Ni2Ta (space group Fmmm) | HISS | volume: 12.7 Å³ per atom; vs lab value: Ni2Ta (I4/mmm): volume 13.11 Å³/atom (diffraction)
ordered MoAs0.5P0.5 (space group Pmc21) | optPBE-vdW | volume: 15.9 Å³ per atom